DFT results

Formula  Space group  System  Method  Result  expt.
BeCd<sub>4</sub>SeTe<sub>4</sub>  Imm2  -  DFT (PBEsol)  incompressibility 46 GPa  -
SrIn<sub>2</sub>S<sub>4</sub>  I422  -  DFT (PBEsol)  mean atomic volume 25.2 Å^3/atom  SrIn2S4 (Fddd): volume 25.66 Å³/atom (diffraction)
Sn<sub>3</sub>InO  Pm-3m  (001) in-plane biaxial strain of +2%, no out-of-plane cell relaxation  hybrid DFT (HSE06)  minimum optical phonon frequency ω<sub>min</sub> at the Γ point (imaginary modes negative) -230.5 1/cm  -
NbNi<sub>2</sub>Si<sub>2</sub>  I4/mmm  -  DFT (r2SCAN)  ΔE<sub>f</sub> -0.61 eV atom⁻¹  -